| Crystal | Symmetry | System | experiment | Theory | Remark | Magnetic moment per atom [Bohr magnetons per atom] |
|---|---|---|---|---|---|---|
| BaSrYFeO6 | F-43m | - | - | LDA | - | 0.3 |
| V2ReS3Se3 | Cm | - | - | PBEsol | - | 0.1 |
| tetragonal MgMnCoPt | P-42m, no. 111 | - | - | r²SCAN | - | 1.3 |
| rhombohedral Co$_{2}$NiAl$_{2}$ | R3m, no. 160 | - | - | PBEsol+SOC | - | 0.4 |
| tetragonal MgMnSe$_{2}$ | P4/mmm, no. 123 | at 10 gigapascals | - | PBEsol | not the ground state | 1.1 |
| V2MnPd9 | P4/mmm | on the lattice of Nb2MnPd9 | - | LDA | - | 0.5 |
| trigonal SnVMoS$_{6}$ | P3m1, no. 156 | at 3 gigapascals | - | TASK | - | 0.1 |
| TaCo2 | Fd-3m | +1.5% biaxial strain in the (001) plane, other dimensions held | - | r²SCAN | - | 1.1 |
| tetragonal FePt$_{2}$Ni | P4/mmm, no. 123 | [110]–[001] shear strain: +4.5% | - | r²SCAN | - | 1.3 |
| orthorhombic Hf$_{2}$TiO$_{5}$ | Cmc2$_{1}$, no. 36 | at 6 gigapascals | - | HSE06 | - | 0.2 |
| antiperovskite Co$_{4}$N | - | at 8 gigapascals | - | LDA | - | 1.2 |
| tetragonal UAsSe | I4/mmm, no. 139 | - | UAsSe (P4/nmm): saturation moment per atom 0.43 μB (4.2 K, spontaneous moment from easy-axis magnetisation) | PBEsol+SOC | - | 0.5 |
| tetragonal MnZn | P4/mmm, no. 123 | parallel magnetic moments | - | LDA | - | 1.4 |
| tetragonal Fe$_{8}$Li$_{3}$ZnGe$_{4}$ | I4/mmm, no. 139 | - | - | LDA | - | 0.9 |
| cubic TiMnFePt | F-43m, no. 216 | +2.25% biaxial strain parallel to (001) | - | rVV10 | - | 1.2 |
| trigonal TlNiAlF$_{6}$ | P312, no. 149 | +2.4% biaxial strain parallel to (0001) | - | r²SCAN | - | 0.2 |
| NbCrPt6 | P4/mmm | - | - | rev-vdW-DF2 | - | 0.4 |
| cubic Mn$_{4}$FeRu$_{3}$Ni$_{4}$Ga$_{4}$ | P-43m, no. 215 | under uniaxial strain of +0.75% in the [111] direction | - | r²SCAN | - | 1.0 |
| orthorhombic Cu$_{3}$Co$_{4}$Ni$_{5}$ | Pmm2, no. 25 | at 20 gigapascals | - | LDA | - | 0.7 |
| CoPd4Ni2Fe | P4mm | - | - | HSE06 | - | 1.1 |
| TaNb2MoCo8 | P3m1 | - | - | HSE06 | - | 1.6 |
| TiMnAs | P-62m | spins parallel | - | LDA+SOC | - | 0.1 |
| orthorhombic CoFe | Cmme, no. 67 | [010]–[100] shear strain: +3.38% | unstrained CoFe (Pm-3m): saturation moment per atom 2.5 μB (0 K) | r²SCAN | - | 2.3 |
| monoclinic CrIrZn$_{4}$ | C2/m, no. 12 | - | - | HSE06 | not the ground state | 0.0 |